DFT results

## rhombohedral LiBS2 in R3m, no. 160, at p = 8 GPa
PBE0@PBE results
computed band-gap energy: 2.38 eV

## trigonal GeSi2 in P3m1, no. 156
GGA-PBEsol results
lattice parameter a: 3.893 Å
lattice constant c: 19.06 Å
mass per unit volume: 3.419 g/cm3
average nearest-neighbor distance: 2.368 Å

## orthorhombic KLi2AuO2 in Imm2, no. 44
r2SCAN+D4 results
remark: doubtful: it includes the strain energy of another functional's geometry
heat of formation: -1.11 eV/atom

## cubic Ba in Fm-3m, no. 225
optB86b-vdW results
computed band-gap energy: 0.00 eV
lab value: Ba (Im-3m): band gap = 0 eV (a metal, no gap)

## rhombohedral CsCdP3O6 in R3, no. 146
MACE-MPA-0+D3(BJ) (machine-learned potential) results
G_H: 14.68 GPa
E_Hill: 38.45 GPa
c11: 37.46 GPa
c12: 23.50 GPa
c13: 23.99 GPa
c33: 118.3 GPa

## scheelite-type KTcO4 in I4_1/a, no. 88, at p = 12 GPa
GGA-PBE results
lattice parameter a: 5.296 Å
lattice constant c: 11.77 Å
mass per unit volume: 4.046 g/cm3
average nearest-neighbor distance: 1.854 Å
d_min(K–first shell): 2.549 Å
longest K–X distance (X = first-shell neighbor): 2.586 Å
lab value: KTcO4 (scheelite, I41/a) at ambient pressure: a = 5.654 Å (X-ray diffraction)

## rock-salt MoN in Fm-3m, on the lattice of TiN
GGA-PBE results
Fermi-level density of states: 0.802 states/eV per atom
avg. Fermi velocity v_F: 6.371 10⁵ m/s

## FeNiSSe in Pmm2, -2% biaxial strain in the (001) plane
rev-vdW-DF2 results
average volume per atom: 16.9 Å^3/atom

## wurtzite SnC in P6_3mc, no. 186
GGA-PBE results
lowest optical-branch frequency at the BZ center (negative for an imaginary mode): 97.74 1/cm

## HgCl in I4/mmm
B3LYP results
computed band-gap energy: 3.62 eV
lab value: band gap = 3.5 eV

## hexagonal CdBi2 in P6/mmm, no. 191
revTPSS results
average volume per atom: 29.0 Å^3/atom

## GeSb2O6 in R3
GGA-PBEsol results
conduction-band effective mass: 1.22 m0

## orthorhombic CrO3 in Ama2, no. 40, ε = +3% along [100], all other strain components zero
r2SCAN+D3(BJ) results
remark: doubtful
conduction-band effective mass: 4.63 m0

## SnSi5C4Ge2 in P3m1, +1.5% biaxial strain in the (10-10) plane
GFN1-xTB (tight binding) results
DOS within ~0.4 eV of E_F: 0.109 states/eV per atom
strain energy: 5.538 meV/atom
average of the two in-plane principal stresses (tension taken as positive): 3.683 GPa

## InGaAlSb3 in Imm2
PET-OMAD-S (machine-learned potential) results
heat of formation: -0.10 eV/atom

## SiO2 in Fd-3m, at 1.5 GPa
GGA-PBE results
average volume per atom: 17.2 Å^3/atom
lab value: SiO2 (Fd-3m) at ambient pressure: volume = 15.04 Å³/atom (diffraction)

## PtGe2Se3 in Immm
optB88-vdW results
DOS within ~0.2 eV of E_F: 0.368 states/eV per atom

## orthorhombic ScPb2TaO6 in Amm2, no. 38, (010)-plane biaxial strain: +3.6%
GGA-PBEsol results
average volume per atom: 14.3 Å^3/atom

## trigonal Hf2SnO6 in P-3m1, no. 164
r²SCAN results
directional harmonic mean hole mass ⟨1/m_h*⟩⁻¹: 0.966 m0

## monoclinic W3HfSi5 in Cm, no. 8
MACE-MPA-0 (machine-learned potential) results
G_H: 117.3 GPa
E_Hill: 299.6 GPa
ν_VRH: 0.278
longitudinal sound velocity v_l (polycrystalline): 5.925 km s⁻¹
polycrystalline transverse sound velocity: 3.287 km s⁻¹
Debye temperature from elastic constants: 444.0 K

## tetragonal HfZrN2 in P4/mmm, no. 123
PET-OMAD-S (machine-learned potential) results
lowest optical-branch frequency at the BZ center (negative for an imaginary mode): 172.0 1/cm

## monoclinic MnCr2Se4 in C2/m, no. 12, fixed MnCr2S4 cell
GGA-PBEsol results
DOS within ~0.2 eV of E_F: 0.832 states/eV per atom
spin polarization near E_F: -27.76 %
maximum spin magnetic moment on a single atom: 2.346 μB

## B3NPAs in P3m1
HSE results
computed lowest direct band-gap energy E_dir: 0.754 eV

## TaNbO5 in Pmn21
PBE0@PBE results
computed lowest direct band-gap energy E_dir: 5.453 eV